Computed values

When TiO2 (P42/mnm) is measured, the volume is 10.39 Å³/atom (diffraction). We ran DFT-r2SCAN on titania (Pnma) and found that its volume is 16.4 Å³ per atom.
When CdGaSbS (R3m) is calculated with r2SCAN+rVV10, the mean electron mass is 0.13 electron masses.
We ran r2SCAN+U+rVV10 shifted to the HSE06 gap on cesium copper manganese chloride (Cs2CuMnCl6) (P4/nmm) and found that its refractive index at long wavelengths is 2.13, its electronic permittivity is 4.53, its refractive index at 589 nm is 2.65, its birefringence at long wavelengths is 0.360, its birefringence at 589 nm is 0.767 and its onset of direct absorption at 1 per μm is 1.77 eV.
When cesium protactinium zirconium telluride (Cs3Pa3ZrTe8) (R-3m) is calculated with r2SCAN+rVV10, the band centre from the Fermi level (filled shells, Zr 4d) is -2.58 eV, the electrons per atom (filled shells, Te 5s) is 1.7, the band centre from the Fermi level (filled shells, Te 5s) is -11.51 eV, the electrons per atom (filled shells, Te 5p) is 4.5 and the band centre from the Fermi level (filled shells, Te 5p) is -3.06 eV.
When lanthanum zinc iridium oxide (La2ZnIrO6) (R-3) is calculated with DFT-r2SCAN, the quadrupole coupling size (Zn) is 5.55 MHz, the highest NQR line (Zn) is 1.64 MHz, the field gradient Vzz (O) is 9.31 ×10²¹ V/m², the field gradient's asymmetry (O) is 0.20, the quadrupole coupling size (O) is 5.76 MHz and the highest NQR line (O) is 1.72 MHz.
When ScMnCu4Ga2 (P4/mmm) is calculated with DFT-r2SCAN, the resistivity times mean free path along worst axis is 17.0 ×10⁻¹⁶ Ω m² and the spin polarisation of current is 5 %.
When Ba8Sr6Ni intermetallic (R-3) is calculated with DFT-r2SCAN (remark: metallic, and in good metals electrons carry most of the heat), the bulk over shear modulus is 2.01, the longitudinal sound speed is 2.34 km/s, the transverse sound speed is 1.28 km/s, the mean sound speed is 1.43 km/s, the Debye temperature is 109 K and the minimum lattice thermal conductivity is 0.18 W/(m K).
We ran DFT-r2SCAN on SrZnAl3 intermetallic (I-4m2) and found that its states at the Fermi level per eV per atom of its element (Sr 4d) is 0.28, its states at the Fermi level per eV per atom of its element (Zn 3d) is 0.009 and its states at the Fermi level per eV per atom of its element (Al 3p) is 0.22.
When Sr3GeN (Pm-3m) is calculated with r2SCAN+rVV10, the absorption of a small sphere in water (400 to 700 nm) is 7.2 μm²/μm³ and the absorption of a small sphere in water (700 to 1350 nm) is 17 μm²/μm³.
We ran DFT-r2SCAN on trimanganese silicide (Pm-3n) (remark: metallic, and in good metals electrons carry most of the heat) and found that its bulk over shear modulus is 0.92, its longitudinal sound speed is 5.61 km/s, its transverse sound speed is 3.74 km/s, its mean sound speed is 4.09 km/s, its Debye temperature is 521 K and its minimum lattice thermal conductivity is 1.3 W/(m K).
When Mg3ZrIr4 intermetallic (Im-3m) is calculated with DFT-r2SCAN, the reflectance (450 nm) is 53 %, the reflectance (550 nm) is 55 %, the reflectance (633 nm) is 51 % and the reflectance (650 nm) is 50 %.
When Ba6Mg5Zn intermetallic (Cmmm) is calculated with DFT-r2SCAN, the permittivity at 633 nm (ε1) is -1.7 and the permittivity at 633 nm (ε2) is 14.